Calculated properties

HSE06 predicts that NbAs in I4_1md, #109 has a cell volume per atom of 17.2 A^3/atom. Experimentally, it has a volume of 17.39 Å³/atom (diffraction).

HSEsol predicts that PtZn7Cd in Fmm2, #42 has a cell volume per atom of 14.7 A^3/atom.

r²SCAN+rVV10 gives Ge2H12Ga2N2 in P2_1/c, #14 a cell volume per atom of 12.1 A^3/atom.

PBEsol gives AlGa3P2As2 in Cm, #8 a cell volume per atom of 21.4 A^3/atom.

PET-OMat-S (machine-learned potential) gives HgMnSeTe in P-4m2, #115 (remark: not the ground state) a cell volume per atom of 30.9 A^3/atom.

LDA gives Co2AuSn in P4/mmm, #123 (biaxial ε∥ = +1%, (100) plane) a cell volume per atom of 13.8 A^3/atom.

rVV10 predicts that CHN in I4mm, #107 has a cell volume per atom of 12.7 A^3/atom.

r2SCAN predicts that TiTe in P-6m2, #187 has a cell volume per atom of 21.2 A^3/atom. When TiTe (P63/mmc) is measured, the volume is 20.34 Å³/atom (diffraction).